crystal	space group	system	theory	mean atomic volume [Å3/atom]	experiment
HfTa2Nb3C6	Cm, no. 8	-1.5% biaxial strain in the (100) plane	PET-MAD-S 1.6 (machine-learned potential)	11.2	-
ZrO2	Pca21	+1% biaxial strain in the (001) plane	DFT-PBEsol	11.4	unstrained ZrO2 (Pca21): volume = 11.28 Å³/atom (diffraction)
ZrTiN2	R-3m, no. 166	-	optB88-vdW	10.9	-
GaIn2As3	Cmcm, no. 63	at 4 GPa	DFT-PBEsol	23.5	-
In2GeHfO7	Cm	-	MACE-MPA-0 (machine-learned potential)	14.6	-
Pb2ZrTiO6	Fm-3m	-	MACE-MPA-0 (machine-learned potential)	13.6	-
KBiZr2O6	C2/m	+1.5% biaxial strain in the (010) plane	MACE-MPA-0 (machine-learned potential)	19.3	-
RuCoNiSi6	Imm2, no. 44	-	PET-OMat-S (machine-learned potential)	13.8	-
AgIn	R-3m, no. 166	+3% biaxial strain in the (0001) plane	PET-MAD-S 1.6 (machine-learned potential)	21.3	-
Rb5PF2	P4/mmm, no. 123	-	PET-MAD-S 1.6+D3(BJ) (machine-learned potential)	34.0	-
AsTaO4	Pnna, no. 52	-	DFT-r2SCAN	13.3	-
K2OsCl4Br2	Imm2, no. 44	at 1.5 GPa	DFT-PBE	26.9	-
InCu3O2	R-3m	at 5 GPa	DFT-PBEsol	14.3	-
NaLaS2	R-3m	-	MACE-MPA-0 (machine-learned potential)	26.1	-
RuNi3Ge2Si2	Pm, no. 6	-	MS2	12.8	-
TaNbP2	R-3m, no. 166	-	DFT-PBEsol	15.8	-